Task: estimate the DD-RSH-CAM result for substitutional S on the O site (S_O) (site 1 of 5) in orthorhombic BaV2O6 in C222, #21 (1 out of 18).
Answer: computed widest DOS gap near the Fermi level E_F 4.422 eV and computed electronic gap between occupied and empty levels 4.422 eV

Q: What does HSE12s give for tetragonal Ag3Ga2AlSe6 in I-4, #82?
A: The computed widest DOS gap near the Fermi level E_F is 1.858 eV and the computed electronic gap between occupied and empty levels is 1.858 eV.

Q: What does RS-DDH give for tetragonal Cs2MoOCl5 in I4mm, #107?
A: The computed widest DOS gap near the Fermi level E_F is 4.181 eV, the computed electronic gap between occupied and empty levels is 4.181 eV and the max. atomic spin moment m_s is 0.510 Bohr magnetons.

Q: What does SCAN0 give for chalcopyrite CuAlTe2?
A: The computed widest DOS gap near the Fermi level E_F is 3.188 eV and the computed electronic gap between occupied and empty levels is 3.188 eV.
In experiments on it, the band gap is 2.06 eV (approximate).

Task: estimate the HSE06 hybrid DFT result for trigonal Mg3ZnSi2O8 in P-3m1, #164.
Answer: computed widest DOS gap near the Fermi level E_F 6.050 eV and computed electronic gap between occupied and empty levels 6.050 eV

Task: estimate the HSE06 hybrid DFT result for monoclinic In3Ga2N5 in Cm, #8.
Answer: computed widest DOS gap near the Fermi level E_F 1.022 eV and computed electronic gap between occupied and empty levels 1.022 eV

Q: What does r2SCAN+D3(BJ) give for triclinic Cd4HgS4Se in P1, #1?
A: The computed widest DOS gap near the Fermi level E_F is 0.969 eV and the computed electronic gap between occupied and empty levels is 0.969 eV.

Q: What does HSE06 hybrid DFT give for substitutional Ge on the O site (Ge_O) (site 1 of 4) in monoclinic Ba2ZnO3 in C2/c, #15 (1 out of 12)?
A: The computed widest DOS gap near the Fermi level E_F is 1.793 eV and the computed electronic gap between occupied and empty levels is 1.793 eV.

Task: estimate the B1WC result for rhombohedral MgZnGa4O8 in R3m, #160.
Answer: computed widest DOS gap near the Fermi level E_F 3.757 eV and computed electronic gap between occupied and empty levels 3.757 eV
When Zn0.5Mg0.5Ga2O4 (alloy, spinel, Fd-3m) is measured, the optical gap is 4.75 eV (single crystal, optical absorption).

Q: What does HSE06 hybrid DFT give for neutral As on the Ga site (As_Ga) (next to 2 As and 2 P) in orthorhombic Ga4NPAs2 in Amm2, #38 (supercell size: 32 atoms)?
A: The computed widest DOS gap near the Fermi level E_F is 0.687 eV and the computed electronic gap between occupied and empty levels is 0.687 eV.

Q: What does DFT (PBEsol) give for substitutional Al on the Pb site (Al_Pb) (site 3 of 6) in monoclinic Pb6SnSe4Te3 in Cm, #8 (1 out of 18)?
A: The computed widest DOS gap near the Fermi level E_F is 0.386 eV and the computed electronic gap between occupied and empty levels is 0.000 eV.

Task: estimate the DFT-LDA result for substitutional Sb on the Ga site (Sb_Ga) in zinc-blende GaN in F-43m, #216 (1 out of 16).
Answer: computed widest DOS gap near the Fermi level E_F 1.236 eV and computed electronic gap between occupied and empty levels 0.687 eV
When undoped GaN (cubic, F-43m) is measured, the band gap is 3.3 eV.

Q: What does HISS give for scheelite-type SrMoO4?
A: The computed widest DOS gap near the Fermi level E_F is 6.253 eV and the computed electronic gap between occupied and empty levels is 6.253 eV.

Task: estimate the DFT (PBEsol) result for orthorhombic Cu2ZnSiS4 in Pmn21, #31.
Answer: computed widest DOS gap near the Fermi level E_F 1.356 eV and computed electronic gap between occupied and empty levels 1.356 eV
When Cu2ZnSiS4 (Pmn21) is measured, the band gap is 2.97 eV (wurtz-stannite, 300 K, indirect).

Task: estimate the r2SCAN meta-GGA result for Pd substituting for Al in WAlO4 in C2/m (1 in 8).
Answer: computed widest DOS gap near the Fermi level E_F 0.536 eV and computed electronic gap between occupied and empty levels 0.000 eV

Task: estimate the WC result for the neutral Zn vacancy (V_Zn) in triclinic Cs2SnZn2Te4 in P-1, #2 (supercell size: 27 atoms).
Answer: computed widest DOS gap near the Fermi level E_F 1.081 eV and computed electronic gap between occupied and empty levels 0.000 eV

Q: What does HSE06 hybrid DFT give for substitutional Au on the Pd site (Au_Pd) in orthorhombic Cs2PdH2 in Pnnm, #58 (1 out of 6) (remark: doubtful: the moment doesn't fit the electron count, so bands are partly filled on this k-mesh)?
A: The computed widest DOS gap near the Fermi level E_F is 2.020 eV, the computed electronic gap between occupied and empty levels is 0.000 eV, the total magnetic moment per cell is 0.500 Bohr magnetons and the max. atomic spin moment m_s is 0.018 Bohr magnetons.

Task: estimate the HSEsol result for substitutional Au on the Ag site (Au_Ag) in rhombohedral AgVF6 in R-3, #148 (1 out of 4).
Answer: computed widest DOS gap near the Fermi level E_F 1.922 eV and computed electronic gap between occupied and empty levels 1.922 eV

Task: estimate the HSE06 hybrid DFT result for a neutral interstitial He atom (He_i) in trigonal KAgHfF6 in P312, #149 (supercell size: 27 atoms).
Answer: computed widest DOS gap near the Fermi level E_F 5.412 eV and computed electronic gap between occupied and empty levels 5.412 eV

Task: estimate the DFT-LDA result for monoclinic Ga2Al4AsSb5 in C2, #5.
Answer: computed widest DOS gap near the Fermi level E_F 0.672 eV and computed electronic gap between occupied and empty levels 0.672 eV

Task: estimate the HSE06 hybrid DFT result for the neutral In vacancy (V_In) (site 2 of 2) in monoclinic InGaAlSb3 in Pm, #6 (supercell size: 48 atoms).
Answer: computed widest DOS gap near the Fermi level E_F 0.541 eV and computed electronic gap between occupied and empty levels 0.000 eV

Task: estimate the DFT (PBEsol) result for B substituting for Ga (site 1 of 2) in ZnGa4GeN6 in Cm (1 in 12) (remark: doubtful: the cell isn't fully relaxed).
Answer: computed widest DOS gap near the Fermi level E_F 1.276 eV and computed electronic gap between occupied and empty levels 1.276 eV

Q: What does HISS give for substitutional Hf on the Ti site (Hf_Ti) in ilmenite MgTiO3 (7.14% Hf doping)?
A: The computed widest DOS gap near the Fermi level E_F is 6.219 eV and the computed electronic gap between occupied and empty levels is 6.219 eV.
In the lab, undoped MgTiO3 (geikielite, R-3) shows a band gap of 3.7 eV.

Task: estimate the DD-r2SCANH result for Li substituting for Te in α-TeO2 in P41212 (6.25% Li) (remark: doubtful).
Answer: computed widest DOS gap near the Fermi level E_F 1.853 eV
Experiment gives undoped TeO2 (P41212) a band gap of 3.58 eV (powder, 295 K, diffuse reflectance).

Task: estimate the HSE06 hybrid DFT result for substitutional Rh on the Hf site (Rh_Hf) in tetragonal SrHfO3 in I4/mcm, #140 (1 out of 6).
Answer: computed widest DOS gap near the Fermi level E_F 1.157 eV, computed electronic gap between occupied and empty levels 0.951 eV, total magnetic moment per cell 1 Bohr magnetons and max. atomic spin moment m_s 0.749 Bohr magnetons
As measured, undoped SrHfO3 (cubic perovskite, Pm-3m) has a band gap of 6.1 eV.

Q: What does r2SCAN meta-GGA give for Mg2PbSnSe4 in Pmm2?
A: The computed widest DOS gap near the Fermi level E_F is 0.965 eV and the computed electronic gap between occupied and empty levels is 0.965 eV.

Q: What does RS-DDH give for substitutional Ge on the Bi site (Ge_Bi) in beta-KP2BiSe6 (1 out of 4)?
A: The computed widest DOS gap near the Fermi level E_F is 1.702 eV, the total magnetic moment per cell is 1 Bohr magnetons and the max. atomic spin moment m_s is 0.186 Bohr magnetons.

Task: estimate the HSE06 hybrid DFT result for a neutral O interstitial (O_i) in trigonal Na2SO3 in P-3, #147 (supercell size: 36 atoms).
Answer: computed widest DOS gap near the Fermi level E_F 6.620 eV and computed electronic gap between occupied and empty levels 6.620 eV

Task: estimate the r2SCAN0 result for substitutional In on the Cu site (In_Cu) in hexagonal β-CuCNS (1 out of 18).
Answer: computed widest DOS gap near the Fermi level E_F 4.100 eV and computed electronic gap between occupied and empty levels 4.100 eV
As measured, undoped CuCNS (P63mc) has a band gap of 3.6 eV.

Task: estimate the PBEsol+U result for substitutional Au on the Hg site (Au_Hg) in stannite-type Cu2HgGeS4 (1 out of 4).
Answer: computed widest DOS gap near the Fermi level E_F 0.399 eV and computed electronic gap between occupied and empty levels 0.000 eV
As measured, undoped Cu2HgGeS4 (high-temperature orthorhombic, Pmn21) has a band gap of 1.6 eV.

Q: What does DFT (PBEsol) give for orthorhombic Cd3ZnSe2Te2 in Pmm2, #25?
A: The computed widest DOS gap near the Fermi level E_F is 0.435 eV and the computed electronic gap between occupied and empty levels is 0.435 eV.

Q: What does r2SCAN+D3(BJ)-ATM give for substitutional P on the Te site (P_Te) (next to 5 La and 1 Te) in monoclinic La3NTe3 in C2/m, #12 (8.33% P doping)?
A: The computed widest DOS gap near the Fermi level E_F is 0.726 eV and the computed electronic gap between occupied and empty levels is 0.726 eV.